Calculated properties

At the PBE level, CuAu-ordered InGaP$_{2}$ (remark: doubtful: it includes the strain energy of another functional's geometry) shows a mixing energy relative to InP and GaP in the F$\bar{4}$3m structure of 25.24 meV atom⁻¹.

According to PBE+D3, β-PbO has an effective mass of electrons of 0.30 m₀.

When SnO2 (Pbcn) is measured, the band gap is 3.74 eV (film, optical transmission). At the HSE06@PBE level, alpha-PbO2-type SnO$_{2}$(001) (10.5 Å film) shows a theoretical minimum vertical band gap of 2.094 eV.

According to LDA, TaV$_{2}$W$_{3}$ (Cmmm, No. 65) has a V/N of 14.8 Å³ per atom.

According to PBE, a neutral Ti vacancy in NaSr$_{2}$LaTi$_{4}$O$_{12}$ (P$\bar{4}$2m, No. 111) (40-atom cell) has an average nearest-neighbor outward relaxation at the defect site of 0.099 Å and a maximum host-atom displacement of 0.277 Å.

At the SevenNet-l3i5 (machine-learned potential) level, TiCr3Fe4S8 (P-3m1) (remark: not the ground state; doubtful: it relaxed to a cell whose proportions differ from the given one's by over 8%) shows a V/N of 12.8 Å³ per atom.

At the PBEsol level, a neutral Te vacancy (site 2 of 2) in a sheet of Hf$_{4}$SeS$_{3}$Te$_{4}$ (36-atom cell, from the pure elements) shows a formation enthalpy of 2.21 eV.

At the PBE+D3(BJ) level, Bi$_{2}$SeSCl$_{2}$ (Pmc2$_{1}$, No. 26) (remark: doubtful: the cell and its end members may not have kept one structure) shows a mixing energy relative to BiSCl and BiSeCl in the Pnma structure of 6.382 meV atom⁻¹.

According to PBEsol, MnFe(110) (Pm$\bar{3}$m, No. 221) (5.9 Å film) has an E$_{vac}$ − E$_{F}$ of 5.01 eV.

According to PBE, Ga at the Hg position in a sheet of HgSO$_{4}$ (1 in 4) (remark: doubtful) has a highest spin magnetic moment among all atomic sites of 0.460 μ_B.

According to PBEsol, Li at the Zn position (site 1 of 3) in 6H-ZnSe (1 in 18) has a lattice constant a of 3.979 Å, a cell parameter along the c axis of 19.55 Å, an average of the 4 shortest interatomic distances from the doping site of 2.465 Å and a ΔV/V (per-atom volumes) of -0.101 %.

At the PBE level, LuScPt$_{2}$Bi$_{2}$(11$\bar{2}$0) (R3m, No. 160) (7.0 Å film) (remark: doubtful) shows a density of electronic states g(E) within roughly 0.2 eV on either side of the Fermi level of 0.290 states/eV per atom.

According to SevenNet-l3i5 (machine-learned potential), xenotime YPO$_{4}$ (I4$_{1}$/amd, No. 141) has a formation energy from the elements of -3.03 eV per atom.

At the PBEsol level, a neutral Mg vacancy (site 3 of 3) in Mg$_{7}$Al (P$\bar{6}$m2, No. 187) (48-atom cell, Al-rich) (remark: doubtful) shows a formation enthalpy of 0.69 eV.

According to PBE+D3(BJ), a neutral Te vacancy in tetradymite-type Sb2SeTe2 (R-3m) (35-atom cell) has an average nearest-neighbor outward relaxation at the defect site of -0.166 Å and a maximum host-atom displacement of 0.203 Å.

According to HSE06, a two-dimensional structure of InI has a theoretical energy gap of 2.75 eV.